DFT results

Compound & Space group & Case & Functional & Remark & Result & measured \\
\hline
Ge₉Si & R3m, rhombohedral & As atom occupying a Ge lattice site (site 4 of 9), 1 in 36 & PET-MAD-S 1.6 (machine-learned potential) & - & energy of substitution 0.38 eV & - \\
rhombohedral molybdenum disulfide & - & 2D sheet, 5 layers & DFT-LDA & doubtful & electron affinity (EA) 4.82 eV & MoS2 (P63/mmc): electron affinity 4 eV \\
CdO₂Zn & P3m1, trigonal & Sn atom occupying a Cd lattice site (site 2 of 2), 1 in 8 & DFT (PBEsol) & - & energy of substitution -1.02 eV & - \\
GaInS₂ & R3m, rhombohedral & - & PET-MAD-S 1.6+D3(BJ) (machine-learned potential) & - & elastic stiffness c44 12.05 GPa; Poisson's ratio (Voigt–Reuss–Hill average) 0.256 & - \\
L12 FePd₃ & Pm-3m, cubic & Ga atom occupying a Fe lattice site, 1 in 8 & DFT (PBE) & - & length of lattice vector a 3.891 Å; ⟨d_NN⟩ (dopant site, 12-fold coordination) 2.769 Å; lattice volume change on a per-atom basis 0.248 % & - \\
CuMgSb₂Sr & P3m1, trigonal & - & PET-OMAD-S (machine-learned potential) & - & Voigt–Reuss–Hill shear modulus 13.85 GPa; VRH Young's modulus 37.72 GPa; elastic stiffness c11 63.59 GPa; elastic stiffness c12 40.42 GPa; elastic stiffness c13 32.98 GPa; elastic stiffness c33 67.92 GPa & - \\
Ba₂Cu₂LaO₈Ta & P4/mmm, tetragonal & neutral Cu vacancy, 28-atom cell & r2SCAN meta-GGA & - & mean outward NN displacement Δr around the defect 0.157 Å; maximum host-atom displacement Δr_max 0.174 Å & - \\
AgCl₂Cu & P3m1, trigonal & (11-20) surface plane, 7.9 Å film & SevenNet-0 (machine-learned potential) & - & surface energy per unit area 0.04 J/m² & - \\
corundum-type In2O3 & R-3c & neutral In vacancy, 30-atom cell & DFT-LDA & - & calculated largest spacing between adjacent energy levels near the Fermi level 0.711 eV; calculated energy separation between the highest filled and lowest empty states 0.000 eV & undoped In2O3 (corundum type, R-3c): band gap 3.0 eV (approximate) \\
orthorhombic calcium chloride & Pnnm, orthorhombic & - & HSE06@PBE & - & calculated lowest direct band-gap energy E_dir 7.146 eV & band gap 10.5 eV (single crystal, XPS and quantum yield) \\
MoS₅Se₃W₃ & Pm, monoclinic & - & LDA (VWN) & - & calculated band-gap energy 0.87 eV & - \\
orthorhombic magnesium metasilicate perovskite & - & - & DFT-LDA & - & calculated largest spacing between adjacent energy levels near the Fermi level 6.174 eV; calculated energy separation between the highest filled and lowest empty states 6.174 eV & MgSiO3 (enstatite, Pbca): band gap 8.8 eV (300 K, normal-incidence specular reflectance) \\
Cr₄NbTa & P6₃mc, hexagonal & - & DFT (PBEsol) & - & calculated density 9.880 g/cc; mean NN distance 2.538 Å; length of lattice vector a 4.842 Å; lattice parameter c 7.978 Å; mean nearest-neighbour (NN) distance of tantalum for a coordination number of 16 2.877 Å; mean nearest-neighbour (NN) distance of niobium for a coordination number of 16 2.877 Å & - \\
HfTiN2 & P4/mmm & (110) surface, 4.3 Å film & DFT-LDA & - & mean NN distance 2.089 Å; z_max − z_min of the slab's atomic positions 2.270 Å; minimum distance between any two atoms 2.068 Å & - \\
HfN₂Ta & P-6m2, hexagonal & (11-20) surface plane, 9.0 Å film & DFT-LDA & - & mean NN distance 2.114 Å; z_max − z_min of the slab's atomic positions 7.515 Å; minimum distance between any two atoms 2.001 Å & - \\
zirconium diselenide & P6₃/mmc, hexagonal & 2D sheet, 1 layer & DFT-LDA & - & electron affinity (EA) 5.82 eV & ZrSe2 (P-3m1): electron affinity 5.02 eV ((001) face, photoemission threshold minus known band gap) \\
In₂NP & P3m1, trigonal & (11-20) surface plane, 7.6 Å film & DFT (PBE) & - & E_vac − E_VBM 5.16 eV & - \\
FPSbTl & R3m, rhombohedral & - & HSE06@PBE & - & calculated largest spacing between adjacent energy levels near the Fermi level 0.942 eV; calculated energy separation between the highest filled and lowest empty states 0.942 eV & - \\
GeSi₂ & Cm, monoclinic & neutral native Ge interstitial, 36-atom cell & DFT (PBEsol) & - & maximum host-atom displacement Δr_max 0.147 Å & - \\
magnesium diselenite & Pbcn, orthorhombic & neutral O vacancy (site 2 of 3), 32-atom cell & r2SCAN meta-GGA & - & maximum host-atom displacement Δr_max 0.185 Å & - \\
Sc₂SeTe₂ & - & 2D sheet & DFT (PBE) & - & length of lattice vector a 4.020 Å; distance between the outermost atomic planes 6.685 Å & - \\
TiMoS4 & P-6m2 & neutral S-on-Mo antisite, 24-atom cell & PBE+D3(BJ) & - & mean outward NN displacement Δr around the defect 0.045 Å; maximum host-atom displacement Δr_max 0.078 Å & - \\
MgCdS2 & P4/mmm & (110) surface, 13.3 Å film & DFT (PBEsol) & - & E_vac − E_VBM 4.81 eV & - \\
HfTiTeSe3 & - & sheet & AM05 & doubtful & work function 5.13 eV & - \\
YScAlN3 & P3m1 & - & DFT (PBEsol) & - & lowest Γ-point phonon frequency excluding acoustic modes (imaginary reported as negative) 146.6 cm^-1 & - \\
HfSSe & P2₁/m, monoclinic & 2D sheet, 1 layer & PBE+D3(BJ) & - & cleavage energy 0.39 J/m² & - \\
SSeZn₂ & Cm, monoclinic & (0 1 0) surface plane, 9.7 Å film & Stillinger-Weber (force field) & - & surface energy per unit area 1.05 J/m² & - \\
Al₃Ga₂PSb₄ & R3m, rhombohedral & - & r2SCAN meta-GGA & - & average volume per atom 27.3 Å^3/atom & - \\
cubic Ag2O & Pn-3m & (111) surface, 8.2 Å film & PBE+D3(BJ) & - & calculated lowest direct band-gap energy E_dir 0.573 eV & Ag2O (Pn-3m): band gap 1.46 eV (p-type) \\
HfPbSi4N8 & R3m & - & DFT (PBEsol) & - & average electron effective mass 0.24 mₑ & - \\
W2SSe3 & P2/m & sheet, 1 layer & GLLB-SC & - & harmonic average of the effective mass of holes over crystal directions 0.445 mₑ & - \\
AlN₆Sc₅ & C2/m, monoclinic & - & DFT (PBE) & - & Voigt–Reuss–Hill shear modulus 150.9 GPa; VRH Young's modulus 362.7 GPa & - \\